Simulation summary

| Compound | Symmetry | Case | Method | Remark | Result | lab value |
|---|---|---|---|---|---|---|
| trigonal barium disilicide | P-3m1, no. 164 | +1.6% uniaxial strain along [11-20] | r2SCAN | - | lattice constant a 4.054 Å; lattice constant c 5.358 Å; density 4.170 g/cm³; mean distance to the nearest neighbour 2.729 Å; shortest distance from Si to its first shell of neighbours 2.437 Å; longest distance from Si to its first shell of neighbours 2.456 Å | BaSi2 (high-pressure form, EuGe2 type, P-3m1): density = 4.26 g/cm³; unstrained BaSi2 (P-3m1): a = 4.061, c = 5.293 Å (polycrystal, powder XRD) |
| AuAlS2 | I-42d, no. 122 | - | HSE06 | - | formation energy -0.7 eV/atom | - |
| MgSnPBi | I2_12_12_1, no. 24 | - | HSE06 | - | theoretical smallest direct gap 0.472 eV; hole mass (harmonic mean over directions) 0.116 m_e | - |
| CsScCdF6 | P312, no. 149 | - | SevenNet-0 (machine-learned potential) | without LO-TO splitting | highest zone-center phonon 449 cm-1 | - |
| Fe13Ni | Amm2, no. 38 | - | PET-OMat-S (machine-learned potential) | - | volume 10 Å³/atom | - |
| GeIBr2 | C2/m, no. 12 | at 1 GPa | GLLB-SC | - | hole mass (harmonic mean over directions) 2.186 m_e | - |
| β-gallium(II) sulfide | P6_3/mmc, no. 194 | at 1 GPa | HSE06+D3 | - | volume 21 Å³/atom | GaS (P63/mmc) at ambient pressure: volume = 21.57 Å³/atom (diffraction) |
| Pt8Al | I4/mmm | - | HSE06 | - | density of states within about 0.2 eV of the Fermi level 0.648 states/eV per atom | - |
| Na2Se5 | C2/m | - | PBEsol | - | onset of strong absorption (10 per μm) 0.848 eV; reflectance at 589 nm 48.69 %; refractive index at 589 nm 3.855; extinction coefficient at 589 nm 2.546; refractive index at 193 nm 1.505; extinction coefficient at 193 nm 1.427 | - |
| C12H8Br2CuN4 | P-1, no. 2 | - | r2SCAN+D3(BJ) | - | formation energy 0.0 eV/atom | - |
| thortveitite-type indium disilicate | - | at 3 GPa | MGGAC | - | electron effective mass 0.39 m_e | - |
| Sr2CdPd4Sb3 | P-4m2 | - | revTPSS | doubtful | density of states within about 0.2 eV of the Fermi level 0.418 states/eV per atom | - |